Calculated properties

Compound & Space group & System & Theory & Remark & Result & experiment \\
\hline
C$_{2}$I$_{4}$O$_{2}$Pt$_{2}$ & C2/c, #15 & - & optB88-vdW & - & calculated smallest direct gap 1.680 eV & - \\
Ti$_{2}$CrPt$_{9}$ & P4/mmm, #123 & biaxial ε$_{∥}$ = -2%, (110) plane & r2SCAN meta-GGA & - & magnetic moment 0.29 μB per atom & - \\
Zr$_{5}$TaGe$_{4}$ & P4/m, #83 & biaxial ε$_{∥}$ = +2%, (001) plane & PET-OMAD-S (machine-learned potential) & - & energy relative to the unstrained cell 9.801 meV/atom; mean in-plane stress, positive in tension 4.221 GPa & - \\
strontia (SrO) & P6$_{3}$/mmc, #194 & biaxial ε$_{∥}$ = +1%, (11$\bar{2}$0) plane & DFT (PBEsol) & - & hole mass (harmonic mean over directions) 0.755 m_e; median energy of the optical transitions 8.088 eV; energy relative to the unstrained cell 1.833 meV/atom; mean in-plane stress, positive in tension 1.907 GPa & - \\
Ag2MoTe4 & I-42m & - & rev-vdW-DF2 & - & bulk modulus 23 GPa & - \\
La$_{2}$Bi$_{4}$O$_{8}$BrCl & I4/mmm, #139 & - & MACE-MPA-0 (machine-learned potential) & - & volume 18.8 Å³ per atom & - \\
SnTeS4 & P2/m & +4.5% shear strain between [100] and [010] & PBEsol+D3(BJ) & - & calculated smallest direct gap 1.163 eV & - \\
Cs$_{2}$IrF$_{5}$ & P4/mmm, #123 & - & HSE06 hybrid DFT & doubtful: it includes the strain energy of another functional's geometry & formation energy -2.26 eV per atom & - \\
RbO$_{4}$Cl & P4$_{2}$/nmc, #137 & - & MACE-MPA-0 (machine-learned potential) & without LO-TO splitting & highest zone-center phonon 1030 cm⁻¹ & - \\
Hf$_{2}$TiFe$_{4}$Ge$_{4}$ & Immm, #71 & - & MACE-MPA-0 (machine-learned potential) & - & volume 14.7 Å³ per atom & - \\
Sc$_{5}$AuAg$_{4}$ & P4/mmm, #123 & - & HSE06 hybrid DFT & - & bulk modulus 88 GPa & - \\
Ni2SSe2 & R-3m & at 3 GPa & r2SCAN+rVV10 & - & lattice constant a 3.422 Å; lattice constant c 22.77 Å; density 6.631 g/cm³; mean distance to the nearest neighbour 2.343 Å; shortest distance from S to its first shell of neighbours 2.422 Å; longest distance from S to its first shell of neighbours 2.422 Å & - \\
Nb$_{16}$CuPt & Cmmm, #65 & biaxial ε$_{∥}$ = +1.6%, (010) plane & PET-OMat-S (machine-learned potential) & - & volume 18.0 Å³ per atom & - \\
Ce2Ir3PdSi4 & P-4m2 & - & SevenNet-0 (machine-learned potential) & - & bulk modulus 161 GPa & - \\
TaW$_{6}$Cu & P4/mmm, #123 & - & DFT (PBEsol) & - & volume 15.5 Å³ per atom & - \\
MoPtPdCu & F$\bar{4}$3m, #216 & - & PET-OMat-S (machine-learned potential) & without LO-TO splitting & highest zone-center phonon 173 cm⁻¹ & - \\
CaCuAsF & P4/nmm & - & DFT (PBEsol) & - & bulk modulus 74 GPa & - \\
NpSi & P2$_{1}$/m, #11 & biaxial ε$_{∥}$ = +1.5%, (100) plane & MS-B86bl & - & density of states within about 0.4 eV of the Fermi level 2.179 states/eV per atom; largest spin moment on one atom 3.596 μB & - \\
PdAgF$_{4}$ & C2/m, #12 & - & r2SCAN meta-GGA & - & density of states within about 0.2 eV of the Fermi level 0.337 states/eV per atom; shear modulus (Hill average) 12.51 GPa; Young's modulus (Hill average) 35.44 GPa; Poisson's ratio (Hill average) 0.416; longitudinal speed of sound in a polycrystal 3.987 km/s; transverse speed of sound in a polycrystal 1.509 km/s & - \\
B20 cobalt monogermanide & P2$_{1}$3, #198 & biaxial ε$_{∥}$ = -0.75%, (111) plane & HSE06 hybrid DFT & - & calculated band gap 0.00 eV & unstrained CoGe (P213): band gap = 0 eV (metallic, no gap) \\
chalcopyrite copper indium ditelluride & - & - & optB88-vdW & - & elastic constant C44 23.35 GPa; Poisson's ratio (Hill average) 0.322; longitudinal speed of sound in a polycrystal 3.439 km/s; transverse speed of sound in a polycrystal 1.764 km/s; elastic Debye temperature 185.4 K & Poisson's ratio = 0.313, longitudinal speed of sound = 3.516 km/s (polycrystal, 295 K, ultrasonic pulse-echo), transverse speed of sound = 1.85 km/s (at room temperature, by ultrasonic pulse-echo, on a polycrystal), Debye temperature = 195 K (calorimetric, specific heat) \\
YZn2O6 & P-31m, No. 162 & cell parameters taken from YMn2O6 & DFT-LDA & doubtful: the cells may be in different spin or electronic states, so their differences needn't come from the stated change & density of states within about 0.2 eV of the Fermi level 1.275 states/eV per atom & - \\
RuAlO$_{3}$ & R$\bar{3}$, #148 & - & DFT (PBEsol) & - & volume 9.5 Å³ per atom & - \\
L10 iron platinum & - & external pressure of 8 GPa & HSE06 hybrid DFT & - & magnetic moment 1.79 μB per atom & FePt (P4/mmm) at ambient pressure: net moment = 1.7 μB/atom \\
titanium (Ti) & Pm$\bar{3}$n, #223 & - & r2SCAN meta-GGA & - & density of states within about 0.2 eV of the Fermi level 1.437 states/eV per atom; spin polarisation near the Fermi level -32.16 %; largest spin moment on one atom 0.764 μB & - \\
CaPt$_{2}$AlSi & P4/nmm, #129 & - & HSE06 hybrid DFT & doubtful: it includes the strain energy of another functional's geometry & formation energy -1.10 eV per atom & - \\
HfIr8 & I4/mmm & - & MACE-MPA-0 (machine-learned potential) & - & volume 14.9 Å³ per atom & - \\
Sr8TiRuO12 & R-3 & - & HSE06 hybrid DFT & - & largest spin moment on one atom 1.574 μB & - \\
NbSn2PtSe8 & P2/m & - & rev-vdW-DF2 & - & density of states within about 0.4 eV of the Fermi level 0.406 states/eV per atom & - \\
Sc$_{3}$GaAl$_{4}$N$_{8}$ & Cm, #8 & (010)-plane biaxial strain: +2%, cell clamped out of plane & DFT (PBEsol) & doubtful & hole mass (harmonic mean over directions) 1.921 m_e & - \\
calcium indium sulfide (CaIn$_{2}$S$_{4}$) & I422, #97 & - & r2SCAN meta-GGA & - & hole mass (harmonic mean over directions) 0.795 m_e & - \\
W$_{2}$CoCuAl$_{4}$ & R$\bar{3}$m, #166 & - & r2SCAN meta-GGA & - & calculated band gap 0.00 eV & - \\